| formula | space group | case | functional | remark | result | experiment |
|---|---|---|---|---|---|---|
| monoclinic C16H6S6 | C2/c | 0.5 GPa | DD-r2SCANH | - | calculated minimum vertical band gap 2.850 eV | - |
| monoclinic CSi | Cm | - | PET-OMat-S (machine-learned potential) | - | volume per atom 11.4 Å3/atom | CSi (R3m): volume = 10.33 Å³/atom (diffraction) |
| tetragonal Ba2O7PbZr2 | I4/mmm | 10 GPa | DFT-PBEsol | - | electron effective mass 0.53 m₀ | - |
| tetragonal GeS5Sr4 | I4/m | - | DFT-PBEsol | doubtful | hole eff. mass (directional harmonic avg.) 0.545 m₀ | - |
| tetragonal F4SrZn | I4_1/a | - | DFT-HSE06 | - | calculated minimum vertical band gap 7.568 eV | - |
| monoclinic N2SSr2 | C2/c | - | PET-OMat-S (machine-learned potential) | - | compression modulus 47 GPa | - |
| trigonal P2YbZn2 | P-3m1 | - | MACE-MPA-0 (machine-learned potential) | - | compression modulus 78 GPa | - |
| monoclinic AlLu4NO8Si | P2_1/c | - | MACE-MPA-0 (machine-learned potential) | - | enthalpy of formation -3.38 eV per atom | - |